First-principles data

- Ag4Au5Zn in P2/m, -0.5% uniaxial strain along [100]: r²SCAN DOS within ~0.2 eV of E_F 0.264 states/eV per atom
- Mg2GeO4 (magnesium orthogermanate) in I-42d, cell parameters taken from Mg2SiO4: r²SCAN calculated minimum direct band gap 4.420 eV [expt.: Mg2GeO4 (spinel, Fd-3m): optical gap = 5.1 eV (film, spectroscopic ellipsometry)]
- A15 Ta3Au, [110] axis strained uniaxially by -1.2%: EAM (force field) E_strained − E_unstrained 0.959 meV/atom, longitudinal stress in uniaxial tension (+) or compression (−) -1.352 GPa
- Mg3Cd2ZnSe6 (magnesium cadmium zinc selenide) in P-4m2: BEEF-vdW V/N 28 A^3/atom
- intermetallic CoRhNi10 in I4/mmm: mBEEF magnetization M 0.9 μB per atom
- vysotskite (PdS) in P42/m, +2.4% uniaxial strain along [100], other dimensions held: r2SCAN0 calculated minimum direct band gap 1.909 eV [expt.: unstrained PdS (P42/m): band gap = 1.6 eV]
- intermetallic In2AgAu3Sn3 in P3m1, +6.75% [11-20]/[0001] shear strain: OFR2 (remark: doubtful) DOS within ~0.2 eV of E_F 0.317 states/eV per atom
- ScAl2CNO in R-3m: r²SCAN m_h* (harmonic average over directions) 0.432 m₀
- RbZn2Br5 (rubidium zinc bromide) in C2, cell parameters taken from RbZn2I5: GGA-PBEsol electron effective mass m* 0.42 m₀
- intermetallic WCu5 in P-62m: PET-OMat-S (machine-learned potential) lowest zone-center optical phonon frequency (negative if imaginary) 91.46 cm-1
- intermetallic TiAgAl in P6_3/mmc: LDA DOS within ~0.2 eV of E_F 0.940 states/eV per atom, shear modulus (VRH average) 65.76 GPa, E_VRH 169.7 GPa, C11 254.0 GPa, C12 103.8 GPa, C13 78.75 GPa
- Ca4Se3 (calcium selenide) in R-3m, +1.5% isotropic strain within the (11-20) plane: PET-OMAD-S (machine-learned potential) E_strained − E_unstrained 2.880 meV/atom, average in-plane stress (tensile positive) 1.128 GPa
- Fe2Ni3Ge (iron nickel germanide) in P-3m1: MS2 (remark: doubtful: the cells may differ in a second way, such as a distortion that only some of them made, so their differences needn't come from the stated change) magnetization M 1.2 μB per atom
- ordered PdTe0.5Se0.5S in P1, -1% isotropic strain within the (001) plane: HSE calculated minimum direct band gap 1.731 eV
- intermetallic MnRuCoGa in R3m, cell parameters taken from MnRuIrGa: HSE DOS within ~0.4 eV of E_F 0.352 states/eV per atom, spin polarisation in the vicinity of the Fermi level -0.45 %, max. atomic spin moment m_s 4.017 Bohr magnetons
- Ni2In-type strontium fluoride in P6_3/mmc, 3 GPa: LDA calculated minimum direct band gap 6.508 eV
- Pd2AlPb in P21/c: GGA-PBEsol DOS within ~0.4 eV of E_F 0.334 states/eV per atom, shear modulus (VRH average) 38.64 GPa, E_VRH 104.2 GPa, Poisson's ratio (Hill) 0.348, v_L (polycrystal) 4.004 km s⁻¹, transverse elastic wave velocity in the polycrystal 1.934 km s⁻¹
- Lu2ScNbO7 (lutetium scandium niobium oxide) in Cm, cell parameters taken from Lu2AlNbO7: r²SCAN mean NN distance 1.931 Å, mean Sc-site bond distance (CN = 4) 1.963 Å
- YLuH2O2S2 in Pm, +1.2% biaxial strain in the (001) plane: PET-OMAD-S (machine-learned potential) V/N 15 A^3/atom
- Sr2Ca2Ga3GeN4 in Pm, cell parameters taken from Sr2Ca2Si3GeN4: HSE DOS within ~0.4 eV of E_F 0.146 states/eV per atom
- KBi2NbO6 (potassium bismuth niobium oxide) in R3: MACE-MPA-0 (machine-learned potential) lowest zone-center optical phonon frequency (negative if imaginary) 67.13 cm-1
- Cu4Ga2N (copper gallium nitride) in I4_1/amd: PET-MAD-S 1.6 (machine-learned potential) (remark: doubtful: it relaxed to a cell whose proportions differ from the given one's by over 8%) C44 34.05 GPa, Poisson's ratio (Hill) 0.375, v_L (polycrystal) 4.599 km s⁻¹, transverse elastic wave velocity in the polycrystal 2.056 km s⁻¹, Debye temperature from elastic wave velocities 298.2 K
- LaScO3 (lanthanum scandate) in P2/c: HISS calculated minimum direct band gap 5.794 eV [expt.: LaScO3 (Pnma): band gap = 6.0 eV (onset of optical conductivity)]
- intermetallic FePd7 in I4/mmm: PBEsol+SOC DOS within ~0.2 eV of E_F 1.094 states/eV per atom, max. atomic spin moment m_s 3.260 Bohr magnetons, largest single-atom μ_orb (magnitude) 0.060 Bohr magnetons
- Mn2Ga2Se5 (manganese gallium selenide) in P-3m1: r2SCAN+rVV10 (remark: not the ground state; without LO-TO splitting) maximum zone-center phonon frequency (no LO-TO splitting) 310 cm-1
- intermetallic V3Nb2Al in P4/mmm: r²SCAN V/N 15 A^3/atom
- intermetallic YNiAl3 in Pnma, [010] axis strained uniaxially by -0.75%: PET-OMAD-S (machine-learned potential) E_strained − E_unstrained 0.380 meV/atom, longitudinal stress in uniaxial tension (+) or compression (−) -0.960 GPa
- intermetallic Fe4Pt3Pd in C2/m: PET-OMat-S (machine-learned potential) (remark: without LO-TO splitting) maximum zone-center phonon frequency (no LO-TO splitting) 267 cm-1
- Ta4Os2NiPdSn4 in I-4, -1.5% isotropic strain within the (001) plane: HSE V/N 19 A^3/atom
- Sb2O3 (antimony(III) oxide) in P2_1/c: r2SCAN+rVV10 (remark: doubtful: it includes the strain energy of another functional's geometry) formation energy from the elements -1.5 eV atom⁻¹ [expt.: Sb2O3 (phase not stated): formation enthalpy = -166 kcal/mol (298 K)]
- BaPbTa2O6 in P4/mmm: r²SCAN volumetric mass density 9.829 g cm⁻³, mean NN distance 2.206 Å, lattice constant a 4.073 Å, lattice constant c 8.172 Å, mean Pb-site bond distance (CN = 12) 2.884 Å
- SrSnCuSe3 (strontium tin copper selenide) in P2_1/m: LDA (remark: doubtful: it includes the strain energy of another functional's geometry) formation energy from the elements -0.9 eV atom⁻¹